Simulation summary

DFT (PBEsol) run on CaCuGe (P4/nmm) finished: lowest optical phonon at the zone centre (negative if imaginary) = 75.74 cm⁻¹
SOGGA run on Ga2Se3 (I41md), +2.4% biaxial strain in the (001) plane finished: lowest optical phonon at the zone centre (negative if imaginary) = 40.18 cm⁻¹, mean electronic relative permittivity = 6.147, long-wavelength refractive index (mean over directions) = 2.479, birefringence (extraordinary less ordinary index) = -0.118; vs expt.: unstrained Ga2Se3 (F-43m): refractive index = 2.7 (Wemple-DiDomenico fit to the index from reflectance below the gap); unstrained Ga2Se3 (phase not stated): electronic permittivity = 8.9
BLYP run on Zr2Cd (I4/mmm) finished: lowest optical phonon at the zone centre (negative if imaginary) = 78.40 cm⁻¹
DFT (PBEsol) run on LaYPtRh (Amm2) finished: lowest optical phonon at the zone centre (negative if imaginary) = 75.25 cm⁻¹, electron-phonon coupling constant λ = 0.303, electrons' mean free path at 300 K = 8.357 nm
MACE-MPA-0 (machine-learned potential) run on BeCu2I4 (I-42m) finished: lowest optical phonon at the zone centre (negative if imaginary) = 46.06 cm⁻¹
MACE-MPA-0 (machine-learned potential) run on BaSr2MgO (P4/mmm) finished: lowest optical phonon at the zone centre (negative if imaginary) = 43.59 cm⁻¹
MACE-MPA-0 (machine-learned potential) run on Ti3Os (Immm) finished: lowest optical phonon at the zone centre (negative if imaginary) = 142.8 cm⁻¹
DFT (PBEsol) run on Al4P2AsSb (R3m) finished: lowest optical phonon at the zone centre (negative if imaginary) = 48.46 cm⁻¹, mean lattice thermal conductivity at 300 K = 25.98 W/(m K), lattice thermal conductivity across the c axis at 300 K = 32.08 W/(m K), mean lattice thermal conductivity at 300 K with a single isotope of each element = 26.22 W/(m K)
rVV10 run on Sn3S5Se (P31m), +0.75% isotropic strain within the (0001) plane finished: lowest optical phonon at the zone centre (negative if imaginary) = 61.13 cm⁻¹
SevenNet-l3i5 (machine-learned potential) run on La2Ru3Pt (R-3m) finished: lowest optical phonon at the zone centre (negative if imaginary) = 32.56 cm⁻¹
r2SCAN meta-GGA run on KBe4As3 (P4/mmm) finished: lowest optical phonon at the zone centre (negative if imaginary) = 85.39 cm⁻¹, mean lattice thermal conductivity at 300 K = 6.245 W/(m K), lattice thermal conductivity across the c axis at 300 K = 8.590 W/(m K), lattice thermal conductivity along the c axis at 300 K = 1.554 W/(m K), mean lattice thermal conductivity at 300 K with a single isotope of each element = 6.278 W/(m K)
PET-MAD-S 1.6 (machine-learned potential) run on AgCdIrH6 (F-43m), at the lattice parameters of NaCdIrH6 finished: lowest optical phonon at the zone centre (negative if imaginary) = -165.0 cm⁻¹
PET-MAD-S 1.6+D3(BJ) (machine-learned potential) run on Mg2AsH (R-3m) finished: lowest optical phonon at the zone centre (negative if imaginary) = 218.4 cm⁻¹
r2SCAN meta-GGA run on MnP-type nickel germanide, -1% isotropic strain within the (001) plane finished: lowest optical phonon at the zone centre (negative if imaginary) = 105.3 cm⁻¹
DFT (PBEsol) run on CuAlF6 (R-3) finished: lowest optical phonon at the zone centre (negative if imaginary) = 148.4 cm⁻¹
DFT (PBEsol) run on thortveitite (Sc2Si2O7) (C2/m), at 3 GPa finished: lowest optical phonon at the zone centre (negative if imaginary) = 138.2 cm⁻¹, mean lattice thermal conductivity at 300 K = 8.566 W/(m K), mean lattice thermal conductivity at 300 K with a single isotope of each element = 8.578 W/(m K); vs expt.: Sc2Si2O7 (C2/m) at ambient pressure: thermal conductivity = 9.3 W/(m K) (polycrystal, 295 K, steady-state thermoreflectance)
r²SCAN+D3(BJ)-ATM run on AlGaSe5 (I-4), P = 1.5 GPa finished: lowest optical phonon at the zone centre (negative if imaginary) = 94.12 cm⁻¹, mean electronic relative permittivity = 9.560, long-wavelength refractive index (mean over directions) = 3.092, birefringence (extraordinary less ordinary index) = -0.716
PET-MAD-S 1.6 (machine-learned potential) run on Sr5TeSe4 (I4/mmm), at 1 GPa finished: lowest optical phonon at the zone centre (negative if imaginary) = 39.35 cm⁻¹
HSE06 hybrid DFT run on CdAlSbSe (R3m) finished: lowest optical phonon at the zone centre (negative if imaginary) = 46.04 cm⁻¹
optB88-vdW run on CN (Pnnm) finished: lowest optical phonon at the zone centre (negative if imaginary) = 292.0 cm⁻¹
r2SCAN meta-GGA run on Sr2Ru4Si3Ge (Amm2) finished: lowest optical phonon at the zone centre (negative if imaginary) = 116.7 cm⁻¹
r2SCAN meta-GGA run on AlBN2 (P-4m2), P = 7.5 GPa finished: lowest optical phonon at the zone centre (negative if imaginary) = 249.9 cm⁻¹, mean lattice thermal conductivity at 300 K = 156.2 W/(m K), lattice thermal conductivity across the c axis at 300 K = 180.2 W/(m K), mean lattice thermal conductivity at 300 K with a single isotope of each element = 161.1 W/(m K)
r²SCAN+D4 run on Cs2ZnI3Cl (Immm) finished: lowest optical phonon at the zone centre (negative if imaginary) = -110.6 cm⁻¹, mean electronic relative permittivity = 3.566, long-wavelength refractive index (mean over directions) = 1.888
DFT (PBEsol) run on CrB-type yttrium monosilicide, -1.5% isotropic strain within the (100) plane finished: lowest optical phonon at the zone centre (negative if imaginary) = 152.1 cm⁻¹
DFT (PBEsol) run on zinc-blende magnesium selenide (F-43m), +2.4% isotropic strain within the (111) plane finished: lowest optical phonon at the zone centre (negative if imaginary) = 257.9 cm⁻¹, mean electronic relative permittivity = 4.755, long-wavelength refractive index (mean over directions) = 2.180, birefringence (extraordinary less ordinary index) = -0.007; vs expt.: unstrained MgSe (phase not stated): refractive index = 2.42 (at 589 nm); unstrained MgSe (rock salt, Fm-3m): electronic permittivity = 5.9
MACE-MPA-0 (machine-learned potential) run on Ta2VMnCo2 (C2/m) finished: lowest optical phonon at the zone centre (negative if imaginary) = 82.64 cm⁻¹
SevenNet-l3i5+D3(BJ) (machine-learned potential) run on hexabromodisilane (R-3) finished: lowest optical phonon at the zone centre (negative if imaginary) = 25.45 cm⁻¹
PET-OMat-S (machine-learned potential) run on lutetium titanate (C2/m), +1.5% [001] uniaxial strain finished: lowest optical phonon at the zone centre (negative if imaginary) = 102.0 cm⁻¹
DFT-LDA run on CdSbP (C2), +1.5% uniaxial strain along [100] finished: lowest optical phonon at the zone centre (negative if imaginary) = 46.71 cm⁻¹
r2SCAN meta-GGA run on NiAu3In2 (P-3m1) finished: lowest optical phonon at the zone centre (negative if imaginary) = -31.57 cm⁻¹
DFT (PBEsol) run on Zr3Ti3Zn2Si (P-62m) finished: lowest optical phonon at the zone centre (negative if imaginary) = 98.76 cm⁻¹
PET-OMAD-S (machine-learned potential) run on SrPdCuZn (R3m) finished: lowest optical phonon at the zone centre (negative if imaginary) = 65.70 cm⁻¹